DFT results

With DFT-r2SCAN, we obtain for Br4 Hf1 I2 Rb2 [C2/m, No. 12] (+2.4% uniaxial strain along [010]) (remark: without LO-TO splitting) a highest optical phonon frequency at Γ of 194 1/cm.
With DFT-r2SCAN, we obtain for B2 N1 P1 [I$\bar{4}$2d, No. 122] (-2.4% biaxial strain in the (001) plane) a lattice parameter a of 4.017 Å, a c-axis lattice parameter of 8.215 Å, a density of 3.338 g/cc, a ⟨d$_{NN}$⟩ of 1.694 Å, a minimum first-shell coordination distance d$_{min}$ of N of 1.625 Å and a maximum distance from N to its first-shell neighbors of 1.625 Å.
Calculations on YCuMnGe2 [I-4m2] with PBEsol+SOC yield a DOS within ~0.2 eV of E$_F$ of 0.517 states/eV per atom, a highest spin moment of any atom of 3.083 Bohr magnetons and a maximum absolute local orbital moment of 0.013 Bohr magnetons.
Calculations on Hf3 Mo1 Ru2 [P4/mmm, No. 123] with DFT-PBEsol yield a ΔE$_f$ of -0.50 eV/atom.
With DFT (LDA), we obtain for Ca1 Mg2 Sb2 [P$\bar{3}$m1, No. 164] a cell volume per atom of 27.1 A^3/atom. Experimentally, it has a volume of 28.51 Å³/atom (diffraction).
Calculations on Ag2 O4 Si1 Zn1 [Pc, No. 7] with DFT-HSE06 yield a lattice parameter a of 5.468 Å, a b-axis lattice constant of 5.537 Å, a c-axis lattice parameter of 8.811 Å, a density of 5.874 g/cc, a ⟨d$_{NN}$⟩ of 1.854 Å and a ∠(a, c) of the conventional cell of 127.7 °. When it is measured, a = 5.42 Å (powder X-ray diffraction, on the paper's own axes).
Calculations on Li2GeSiS4 [Fmm2] with DFT (LDA) yield a calculated smallest valence-to-conduction band gap at the same k-point of 1.697 eV.
Calculations on Ga1 Ge1 Mn1 [P4/nmm, No. 129] (-1.6% uniaxial strain along [100]) with DFT-r2SCAN yield a cell volume per atom of 15.6 A^3/atom.
With MS-B86bl, we obtain for Al1 Li1 S2 [I$\bar{4}$2d, No. 122] a cell volume per atom of 20.4 A^3/atom.
With DFT-r2SCAN, we obtain for CuTlTe2 [I-42d] (-1% biaxial strain in the (001) plane) a softest optical mode frequency at q = 0 (negative if unstable) of 37.47 1/cm.
Calculations on Sc2TiZnC [P4/mmm] with DFT-PBEsol (remark: without LO-TO splitting) yield a highest optical phonon frequency at Γ of 549 1/cm.
Calculations on Ge2 Hf2 Nb1 Ta1 [Immm, No. 71] (+3% shear strain between [001] and [010]) with DFT-PBEsol yield a softest optical mode frequency at q = 0 (negative if unstable) of 89.96 1/cm.
With DFT-PBEsol, we obtain for Ag9Li [P4/mmm] (remark: without LO-TO splitting) a highest optical phonon frequency at Γ of 352 1/cm.
Calculations on Ca1 F6 W1 [P312, No. 149] (on the lattice of SrWF6) with DFT-r2SCAN yield a softest optical mode frequency at q = 0 (negative if unstable) of 85.40 1/cm.
Calculations on Au1 Ba1 Sb1 Sr1 [F$\bar{4}$3m, No. 216] with MS2 yield a ΔE$_f$ of -0.89 eV/atom.
With r²SCAN+D3(BJ), we obtain for Br3 Cl1 Hf2 S4 [P1, No. 1] a ΔE$_f$ of -1.53 eV/atom.